Computed values

wurtzite carborundum(10-10) surface, 16.0 Å film, hydrogen-capped by r²SCAN -> calculated bandgap energy 2.90 eV [lab value: bulk SiC (2H, P63mc): band gap = 3.2 eV]
ordered Ga<sub>0.4</sub>Al<sub>0.6</sub>Sb (space group Cm, monoclinic) by MS2 -> calculated bandgap energy 0.83 eV
CaY<sub>2</sub>Te<sub>4</sub> (space group P2/m, monoclinic) by HSE06@PBE -> calculated bandgap energy 1.26 eV
zinc-blende GaP (space group F-43m) by HSEsol -> calculated bandgap energy 2.26 eV [lab value: band gap = 2.25 eV (zincblende, 300 K)]
B1 rubidium fluoride(001) surface, 16.8 Å film by HSE06@PBE -> calculated bandgap energy 6.81 eV [lab value: bulk RbF (NaCl structure, Fm-3m): band gap = 10.3 eV]
GaAl<sub>2</sub>SbAs<sub>2</sub>(11-20) surface (space group P3m1, trigonal), 8.4 Å film by rev-vdW-DF2 -> calculated bandgap energy 0.96 eV
Ge3SSeTe (space group Cm), (010) surface, 7.9 Å film by GGA-PBEsol -> calculated bandgap energy 0.72 eV
SnSiC2 (space group P-4m2) by PBEsol+D3(BJ) -> calculated bandgap energy 1.01 eV
InGaS2 (space group P63mc), sheet, 1 layer by LDA -> calculated bandgap energy 2.02 eV
monoclinic hafnium(IV) oxide(010) surface (space group P2<sub>1</sub>/c, monoclinic), 7.8 Å film by AM05 -> calculated bandgap energy 2.34 eV [lab value: bulk HfO2 (monoclinic, P21/c): band gap = 5.54 eV (single crystal, optical measurement quoted from earlier work)]
Cd4S2TeSe (space group Pm) by HSE06@PBE -> calculated bandgap energy 0.93 eV
ordered Ga<sub>0.5</sub>Al<sub>0.5</sub>Sb (space group P-4m2, tetragonal) by HSE06@PBE -> calculated bandgap energy 1.29 eV
Nb<sub>3</sub>CN<sub>2</sub>(010) surface (space group Amm2, orthorhombic), 13.7 Å film by r²SCAN -> calculated bandgap energy 0.00 eV
ordered Si<sub>0.5</sub>Ge<sub>0.5</sub> (space group P-6m2, hexagonal) by GGA-PBE -> calculated bandgap energy 0.35 eV [lab value: Si0.5Ge0.5 (alloy, amorphous): optical gap = 1.43 eV (film, hydrogenated a-Si,Ge:H, about 50 at.% Ge, magnetron sputtered, Tauc plot)]
ordered W<sub>0.5</sub>Mo<sub>0.5</sub>N(100) surface (space group Imm2, orthorhombic), 8.5 Å film by GGA-PBE -> calculated bandgap energy 0.00 eV
AgAuHgSiTe4 (space group I-4) by LDA -> calculated bandgap energy 0.00 eV
LiCo<sub>3</sub>Fe<sub>3</sub>Si<sub>3</sub>Ge (space group R3m, rhombohedral) by rSCAN -> calculated bandgap energy 0.00 eV
Ca<sub>3</sub>S<sub>2</sub>Se (space group P-6m2, hexagonal) by HSE06@PBE -> calculated bandgap energy 3.02 eV
orthorhombic caesium lead bromide(010) surface (space group Pnma, orthorhombic), 4.5 Å film by GGA-PBEsol -> calculated bandgap energy 3.81 eV
ordered KCl<sub>0.5</sub>Br<sub>0.5</sub>(110) surface (space group P4/mmm, tetragonal), 13.1 Å film by HSE06@PBE -> calculated bandgap energy 5.73 eV
geikielite (magnesium titanium trioxide) (space group R-3, rhombohedral) by HSEsol -> calculated bandgap energy 5.13 eV [lab value: band gap = 3.7 eV (298 K)]
CoPd (space group Pmmn, orthorhombic) by r²SCAN -> calculated bandgap energy 0.00 eV [lab value: Pd0.5Co0.5 (alloy): band gap = 0 eV (metallic, no gap)]
low cristobalite (silicon(IV) oxide) by r2SCAN+D4 -> calculated bandgap energy 6.21 eV [lab value: SiO2 (phase not stated): band gap = 9.0 eV (indirect)]
ordered Hf<sub>0.5</sub>Ti<sub>0.5</sub>O<sub>2</sub> (space group I-4m2, tetragonal) by GGA-PBEsol -> calculated bandgap energy 2.31 eV [lab value: Hf0.5Ti0.5O2 (orthorhombic, Pbcn): optical gap = 3.42 eV (film, as deposited, indirect allowed transition, XPS Hf:Ti 0.48:0.52, optical absorption)]
wurtzite aluminium arsenide(10-10) surface (space group P6<sub>3</sub>mc, hexagonal), 17.4 Å film by GGA-PBEsol -> calculated bandgap energy 1.46 eV [lab value: bulk AlAs (zinc blende, F-43m): band gap = 2.1 eV (photoresponse of surface barrier contact)]
MgSn<sub>3</sub>O<sub>4</sub> (space group I4mm, tetragonal), ultrathin sheet, 2 layers by HSE06@PBE -> calculated bandgap energy 2.23 eV
4H-stannic sulfide, ultrathin sheet, 1 layer by HSE06@PBE -> calculated bandgap energy 2.38 eV [lab value: bulk SnS2 (4-layer polytype, P63mc): band gap = 2.22 eV (optical absorption)]
ordered Sc<sub>0.75</sub>In<sub>0.25</sub>N (space group P-43m, cubic) by PBE0 -> calculated bandgap energy 4.03 eV
Bi<sub>3</sub>SbSe<sub>2</sub>Te<sub>4</sub> (space group Pm, monoclinic) by HSE06@PBE -> calculated bandgap energy 0.33 eV
vanadium(IV) oxide (VO<sub>2</sub>), thin film exposing the (100) face, about 9 Å thick, with S for the outermost O by optB86b-vdW -> calculated bandgap energy 0.00 eV
HfTiS<sub>2</sub>Se<sub>2</sub> (space group Pm, monoclinic), ultrathin sheet, 2 layers by LDA (VWN) -> calculated bandgap energy 0.00 eV
Na3As-type trirubidium antimonide(0001) surface, 5.6 Å film by revPBE+D3(BJ) -> calculated bandgap energy 0.37 eV [lab value: Rb3Sb (cubic): band gap = 1.0 eV (p-type photocathode)]